monoclinic intermetallic NiAl₇ in C2/m, no. 12, -0.75% equibiaxial strain in (001); PBEsol (remark: doubtful: the k-mesh, or the interpolation on it, may be too coarse); density of states within about 0.2 eV of the Fermi level 0.403 states/eV per atom
Ti2CrAg2 in I4/mmm, at 7.5 GPa; PBEsol; density of states within about 0.2 eV of the Fermi level 0.777 states/eV per atom; spin polarisation near the Fermi level 16.79 %; largest spin moment on one atom 3.280 μB
Sn2GeSiO6 in R3; PBE (remark: doubtful: it includes the strain energy of another functional's geometry); formation energy -1.80 eV per atom
orthorhombic cadmium mercury telluride CdHg₂Te₃ in Imm2, no. 44; PBEsol; lattice constant a 4.611 Å; lattice constant b 13.81 Å; lattice constant c 6.498 Å; density 7.195 g/cm³; mean distance to the nearest neighbour 2.816 Å
orthorhombic GaAlNP in Pmc2₁, no. 26, -0.75% equibiaxial strain in (001); RPBE+D3; energy relative to the unstrained cell 1.443 meV/atom; mean in-plane stress, positive in tension -1.969 GPa
HfZrCN in Cm, +0.8% uniaxial strain along [100]; LDA; volume 11.9 Å³ per atom
hexagonal GeSi₄C₇ in P6̄, no. 174; PBE+D3(BJ) (remark: doubtful: the gap is so narrow that the bands may be inverted); hole mass (harmonic mean over directions) 0.132 m_e
Cs2PdF6 in Fm-3m, +2% uniaxial strain along [111]; PBEsol; electron effective mass 3.16 electron masses
In2Ga5AlN8 in Cm, +4.5% biaxial strain in the (100) plane; HSE06@PBE; computed smallest direct gap 2.033 eV
rhombohedral indium chromium oxide InCrO₃ in R3c, no. 161, +2% equibiaxial strain in (112̄0); PBE; largest spin moment on one atom 2.716 μB; energy relative to the unstrained cell 6.977 meV/atom; mean in-plane stress, positive in tension 5.041 GPa; vs measured: unstrained InCrO3 (Pnma): ordered moment = 2.5 μB (for Cr, 1.5 K, neutron powder diffraction)
trigonal hafnium zirconium sulfide HfZr₂S₆ in P3̄m1, no. 164, shear strain of +2.25% between the [11̄00] and [112̄0] directions; r²SCAN+D3(BJ); mean distance to the nearest neighbour 2.543 Å; shortest distance from S to its first shell of neighbours 2.531 Å; longest distance from S to its first shell of neighbours 2.569 Å
orthorhombic zirconium titanium oxide ZrTiO₄ in Pmn2₁, no. 31, -2% equibiaxial strain in (001); rigid-ion Morse (force field); volume 18.9 Å³ per atom
MoH in P42/mmc, on the lattice of TiH; PBEsol; density of states within about 0.2 eV of the Fermi level 0.671 states/eV per atom; mean Fermi velocity 4.293 10⁵ m/s
Sn2SrTi3O9 in Cmmm, at 4 GPa; PBE; volume 12.0 Å³ per atom
trigonal Cd₂ZnSeTe₂ in P3m1, no. 156; r2SCAN; elastic constant C33 82.50 GPa; elastic constant C44 15.22 GPa; Poisson's ratio (Hill average) 0.333; longitudinal speed of sound in a polycrystal 3.533 km/s; transverse speed of sound in a polycrystal 1.770 km/s; elastic Debye temperature 188.9 K
orthorhombic Ge₂N₂O in Imm2, no. 44; PBE; density 4.404 g/cm³; mean distance to the nearest neighbour 1.808 Å; lattice constant a 3.101 Å; lattice constant b 9.329 Å; lattice constant c 4.933 Å; shortest distance from Ge to another atom 1.782 Å
tetragonal strontium aluminum hafnium oxide SrAl₂HfO₆ in P4/mmm, no. 123; PBE+U; electron effective mass 0.56 electron masses
monoclinic Co₂GeSi in P2₁, no. 4; PBE; volume 11.7 Å³ per atom
cubic perovskite BaTiO₃, +2% equibiaxial strain in (111); MACE-MPA-0+D3(BJ) (machine-learned potential); energy relative to the unstrained cell 11.93 meV/atom; mean in-plane stress, positive in tension 7.157 GPa
4H-SiC, +4.5% equibiaxial strain in (0001); HSE06@PBE; computed smallest direct gap 4.071 eV; vs measured: unstrained SiC (cubic, F-43m): smallest direct gap = 6.0 eV (300 K)
monoclinic GeSi₅N₈ in Pm, no. 6, -0.75% equibiaxial strain in (001); PBE; volume 10.8 Å³ per atom
Ge4SnC3 in P3m1; PBEsol (remark: doubtful: it includes the strain energy of another functional's geometry); formation energy 0.68 eV per atom
tetragonal zirconium niobium nitride ZrNbN₂ in P4/mmm, no. 123, uniaxial [001] strain of +2%; PET-OMat-S (machine-learned potential); energy relative to the unstrained cell 6.561 meV/atom; uniaxial stress, positive in tension 8.681 GPa
cubic thallium bromide TlBr in Fm3̄m, no. 225, with the lattice vectors of TlI; PBE; Poisson's ratio (Hill average) 0.248; longitudinal speed of sound in a polycrystal 1.569 km/s; transverse speed of sound in a polycrystal 0.909 km/s; elastic Debye temperature 84.49 K; vs measured: unstrained TlBr (CsCl type, Pm-3m): transverse speed of sound = 1.096 km/s (single crystal, 298 K, Hill average of single-crystal constants, ultrasonic pulse); unstrained TlBr (Pm-3m): Poisson's ratio = 0.33, longitudinal speed of sound = 2.13 km/s (298 K); unstrained TlBr (cubic, Pm-3m): Debye temperature = 116 K (single crystal)
rhombohedral intermetallic FeCoNi₂ in R3̄m, no. 166; PBEsol; formation energy 0.01 eV per atom
monoclinic palladium ruthenium germanide PdRu₃Ge₄ in Pm, no. 6; PET-OMat-S (machine-learned potential); formation energy -0.29 eV per atom
tetragonal intermetallic Ti₃TaNb₄Ru₈ in P4mm, no. 99, +0.5% equibiaxial strain in (100); PET-OMat-S (machine-learned potential); energy relative to the unstrained cell 0.793 meV/atom; mean in-plane stress, positive in tension 1.683 GPa
hexagonal intermetallic LaGa₂ in P6/mmm, no. 191; RPBE; volume 25.1 Å³ per atom; vs measured: volume = 23.72 Å³/atom (293 K, diffraction)
hexagonal Ti₂SiPb in P6̄m2, no. 187, -0.5% equibiaxial strain in (0001); PBEsol; lattice constant a 3.454 Å; lattice constant c 7.400 Å; density 7.190 g/cm³; mean distance to the nearest neighbour 2.615 Å; shortest distance from Ti to its first shell of neighbours 2.497 Å; longest distance from Ti to its first shell of neighbours 2.497 Å
monoclinic vanadium hafnium tantalum carbide V₃Hf₂Ta₃C₈ in Pm, no. 6; PBEsol (remark: doubtful: it includes the strain energy of another functional's geometry); formation energy -0.61 eV per atom
tetragonal hafnium titanium nitride HfTi₄N₅ in I4/m, no. 87, -3% equibiaxial strain in (100); PET-OMat-S (machine-learned potential); volume 9.7 Å³ per atom
LiW6Se8 in R-3; GFN1-xTB (tight binding) (remark: without LO-TO splitting); highest zone-center phonon 471 cm⁻¹